With r²SCAN, we obtain for Cs₂NaLiS₂ (P4̄m2) a mean atomic volume of 28.4 Å³ per atom.
Calculations on InBr2 (C2/m) with HSE06+D3 yield a mean atomic volume of 37.0 Å³ per atom.
With r²SCAN, we obtain for RbScZnBrCl5 (P1) a mean atomic volume of 30.1 Å³ per atom.
With HISS, we obtain for WRh (Pmma) a mean atomic volume of 14.3 Å³ per atom.
With PET-OMat-S+D3(BJ) (machine-learned potential), we obtain for Be₂CdHgS₄ (I4̄) a mean atomic volume of 18.7 Å³ per atom.
With vdW-DF3-opt2, we obtain for Cu3SeS (R3) a mean atomic volume of 15.7 Å³ per atom.
Calculations on PtPd₂Si₄ (R3̄m) (under 3 GPa pressure) with GGA-PBEsol yield a mean atomic volume of 15.4 Å³ per atom.
With r²SCAN, we obtain for Sr₃PBr₃ (Pm3̄m) a mean atomic volume of 34.1 Å³ per atom.
Calculations on Li₂PbSe₂ (P3̄m1) with GGA-PBEsol yield a mean atomic volume of 22.3 Å³ per atom.
Calculations on RbKAuP (Ama2) with DFT-LDA yield a mean atomic volume of 27.3 Å³ per atom.
Calculations on Ga3AlN4 (I-42m) (-3% uniaxial strain along [001]) with CHGNet 0.3.0 (machine-learned potential) yield a mean atomic volume of 11.4 Å³ per atom.
With GGA-PBEsol, we obtain for Ga₂AsPS₆Se₂ (P1) a mean atomic volume of 23.5 Å³ per atom.
With PET-OMAD-S (machine-learned potential), we obtain for TaMo₄ (I4/mmm) a mean atomic volume of 15.7 Å³ per atom.
With rVV10, we obtain for CdSn2I4Br2 (C2/m) a mean atomic volume of 37.6 Å³ per atom.
Calculations on BaGeP (P6̄m2) with PET-MAD-S 1.6 (machine-learned potential) yield a mean atomic volume of 26.6 Å³ per atom.
With DFT-LDA, we obtain for HfSnSe₂Te₂ (P3̄m1) a mean atomic volume of 26.1 Å³ per atom.
With PET-OMat-S (machine-learned potential), we obtain for MoGe (Pm3̄m) a mean atomic volume of 15.3 Å³ per atom.
With HSE, we obtain for SnGe₂Si₂ (Imm2) a mean atomic volume of 23.9 Å³ per atom.
Calculations on pyrochlore Lu₂Ti₂O₇ (+1% uniaxial strain parallel to [001]) with PET-OMAD-S+D3(BJ) (machine-learned potential) yield a mean atomic volume of 11.3 Å³ per atom.
Calculations on Rh4Sn3Pb5 (P-43m) (-1.2% uniaxial strain along [110]) with AM05 yield a mean atomic volume of 22.6 Å³ per atom.
With GGA-PBEsol, we obtain for β-MoB (Cmcm) (ε_biax = +3.6% in the (100) plane) a mean atomic volume of 10.6 Å³ per atom. In experiments on unstrained MoB (I41/amd), the volume is 10.23 Å³/atom (diffraction).
With TPSS, we obtain for TiPt₂Ni (I4/mmm) a mean atomic volume of 14.0 Å³ per atom.
With optB88-vdW, we obtain for Au₂TiSe₃ (Imm2) a mean atomic volume of 25.0 Å³ per atom.
With HSE, we obtain for Be2Zn3Se3Te2 (R3m) a mean atomic volume of 22.9 Å³ per atom.
Calculations on YTlPbI₆ (P312) with PBE0 yield a mean atomic volume of 47.6 Å³ per atom.
With HSE, we obtain for Sc₂IrCu (Immm) a mean atomic volume of 16.8 Å³ per atom.
Calculations on Hg₃ZnTe₄ (R3m) with HISS yield a mean atomic volume of 33.0 Å³ per atom.
With PET-MAD-S 1.6 (machine-learned potential), we obtain for BaMg₂AgGe (I4mm) a mean atomic volume of 25.5 Å³ per atom.
With GGA-PBEsol, we obtain for BeZnSe₂ (P4̄m2) a mean atomic volume of 19.6 Å³ per atom.
Calculations on Fr₂LuAgI₅Br (I4mm) with r2SCAN+SOC yield a mean atomic volume of 42.2 Å³ per atom.
Calculations on Mo2WSe6 (Cm) with GFN1-xTB (tight binding) (remark: doubtful: it relaxed to a cell whose proportions differ from the given one's by over 8%) yield a mean atomic volume of 19.5 Å³ per atom.
Calculations on MgGeTe₂ (R3̄m) with r2SCAN-L yield a mean atomic volume of 26.8 Å³ per atom.